Q: What does r²SCAN give for PdIn2 in I4/mcm?
A: The phonon contribution to the basal-plane electrical resistivity at room temperature is 13.55 μΩ cm, the phonon-limited electrical resistivity ρ_c at room temperature is 20.35 μΩ cm, the λ_e-ph is 0.632 and the mean free path l_e of conduction electrons at room temperature is 8.621 nm.

Q: What does r²SCAN give for hexagonal HfScB₄ in P6/mmm, hexagonal (superlattice, 2/2 stacking)?
A: The phonon contribution to the basal-plane electrical resistivity at room temperature is 10.01 μΩ cm, the phonon-limited electrical resistivity ρ_c at room temperature is 17.64 μΩ cm and the mean free path l_e of conduction electrons at room temperature is 16.30 nm.

Task: estimate the r²SCAN result for tetragonal Hf₄PdCu in P4/mmm, tetragonal.
Answer: phonon contribution to the basal-plane electrical resistivity at room temperature 26.48 μΩ cm, phonon-limited electrical resistivity ρ_c at room temperature 54.51 μΩ cm, λ_e-ph 0.505 and mean free path l_e of conduction electrons at room temperature 7.608 nm

Task: estimate the r²SCAN result for Ta2Nb2CN in P-3m1 (on the lattice of Ta2Mo2CN).
Answer: phonon contribution to the basal-plane electrical resistivity at room temperature 18.41 μΩ cm, phonon-limited electrical resistivity ρ_c at room temperature 13.75 μΩ cm, λ_e-ph 0.439 and mean free path l_e of conduction electrons at room temperature 7.789 nm

Q: What does GGA-PBEsol give for trigonal BaCaCd₂Ag₂ in P3̄m1, trigonal (lattice parameters set to BaCaAu₂Ag₂ values)?
A: The phonon contribution to the basal-plane electrical resistivity at room temperature is 19.05 μΩ cm, the phonon-limited electrical resistivity ρ_c at room temperature is 50.33 μΩ cm, the λ_e-ph is 0.402 and the mean free path l_e of conduction electrons at room temperature is 6.707 nm.

Q: What does r²SCAN give for tetragonal TiWSi in I4mm, tetragonal?
A: The phonon contribution to the basal-plane electrical resistivity at room temperature is 36.82 μΩ cm, the phonon-limited electrical resistivity ρ_c at room temperature is 25.65 μΩ cm, the λ_e-ph is 0.359 and the mean free path l_e of conduction electrons at room temperature is 5.641 nm.

Task: estimate the GGA-PBEsol result for V3Si in P4/mmm.
Answer: phonon contribution to the basal-plane electrical resistivity at room temperature 44.34 μΩ cm, phonon-limited electrical resistivity ρ_c at room temperature 33.93 μΩ cm, λ_e-ph 0.533 and mean free path l_e of conduction electrons at room temperature 2.800 nm
Experimentally, V3Si (A15, Pm-3n) has an electron–phonon coupling constant of 1.1. Experimentally, V3Si (Pm-3n) has a resistivity of 70 μΩ cm (295 K, approximate value). Experimentally, V3Si (cubic, Pm-3n) has a resistivity of 97 μΩ cm.

Q: What does r²SCAN give for tetragonal LaCuAl₃ in I4mm, tetragonal (lattice parameters set to LaAuAl₃ values)?
A: The phonon contribution to the basal-plane electrical resistivity at room temperature is 15.47 μΩ cm, the phonon-limited electrical resistivity ρ_c at room temperature is 23.25 μΩ cm, the λ_e-ph is 0.283 and the mean free path l_e of conduction electrons at room temperature is 13.04 nm.

Q: What does r²SCAN give for tetragonal CaZn₂GaAl in I4̄m2, tetragonal?
A: The phonon contribution to the basal-plane electrical resistivity at room temperature is 9.373 μΩ cm, the phonon-limited electrical resistivity ρ_c at room temperature is 13.63 μΩ cm, the λ_e-ph is 0.385 and the mean free path l_e of conduction electrons at room temperature is 11.70 nm.

Task: estimate the r²SCAN result for hexagonal BaPtSb in P6̄m2, hexagonal.
Answer: phonon contribution to the basal-plane electrical resistivity at room temperature 30.38 μΩ cm, phonon-limited electrical resistivity ρ_c at room temperature 353.9 μΩ cm, λ_e-ph 0.675 and mean free path l_e of conduction electrons at room temperature 4.303 nm

Task: estimate the r²SCAN result for tetragonal HfNbIr₄Zn₂ in P4/mmm, tetragonal.
Answer: phonon contribution to the basal-plane electrical resistivity at room temperature 21.57 μΩ cm, phonon-limited electrical resistivity ρ_c at room temperature 4.096 μΩ cm, λ_e-ph 0.230 and mean free path l_e of conduction electrons at room temperature 15.73 nm

Task: estimate the r²SCAN result for rhombohedral La₂TeS in R3̄m, rhombohedral (remark: doubtful).
Answer: phonon contribution to the basal-plane electrical resistivity at room temperature 39.16 μΩ cm, phonon-limited electrical resistivity ρ_c at room temperature 173.8 μΩ cm, λ_e-ph 0.190 and mean free path l_e of conduction electrons at room temperature 9.315 nm

Q: What does GGA-PBEsol give for rhombohedral Nb₅W₂ in R3̄m, rhombohedral?
A: The phonon contribution to the basal-plane electrical resistivity at room temperature is 12.14 μΩ cm, the phonon-limited electrical resistivity ρ_c at room temperature is 12.92 μΩ cm, the λ_e-ph is 0.631 and the mean free path l_e of conduction electrons at room temperature is 5.825 nm.

Q: What does r²SCAN give for Mo in Im-3m (+1.6% biaxial strain in the (111) plane)?
A: The phonon contribution to the basal-plane electrical resistivity at room temperature is 5.842 μΩ cm, the phonon-limited electrical resistivity ρ_c at room temperature is 5.787 μΩ cm, the λ_e-ph is 0.433 and the mean free path l_e of conduction electrons at room temperature is 12.62 nm.
When unstrained Mo (Im-3m) is measured, the resistivity is 5.2 μΩ cm (bulk). When unstrained Mo (bcc, Im-3m) is measured, the resistivity is 5.4 μΩ cm (ideal (bulk) value) and the electron–phonon coupling constant is 0.41.

Q: What does r²SCAN give for tetragonal ZrSb₂ in P4/nmm, tetragonal?
A: The phonon contribution to the basal-plane electrical resistivity at room temperature is 26.59 μΩ cm, the phonon-limited electrical resistivity ρ_c at room temperature is 168.6 μΩ cm, the λ_e-ph is 0.601 and the mean free path l_e of conduction electrons at room temperature is 6.061 nm.

Q: What does r²SCAN give for Ag2ZnIn in I-4m2?
A: The phonon contribution to the basal-plane electrical resistivity at room temperature is 9.661 μΩ cm, the phonon-limited electrical resistivity ρ_c at room temperature is 14.33 μΩ cm, the λ_e-ph is 0.469 and the mean free path l_e of conduction electrons at room temperature is 11.13 nm.